Benchmark for Cs2NaUCl6 (Fm-3m)

Lattice constant a. Calculations give 10.85 Å with GGA-PBEsol. Experiment gives 10.935 Å.

Formation energy. Calculations give -2.127 eV/atom with PET-OMat-S+D3(BJ) (machine-learned potential), -2.282 eV/atom with r²SCAN, -2.335 eV/atom with r²SCAN+rVV10, -2.047 eV/atom with OFR2, -2.282 eV/atom with r²SCAN+U and -1.868 eV/atom with GGA-PBEsol. Experiment gives -2200 kJ/mol, or -2.28 eV/atom (formation enthalpy, 298.15 K, solution calorimetry).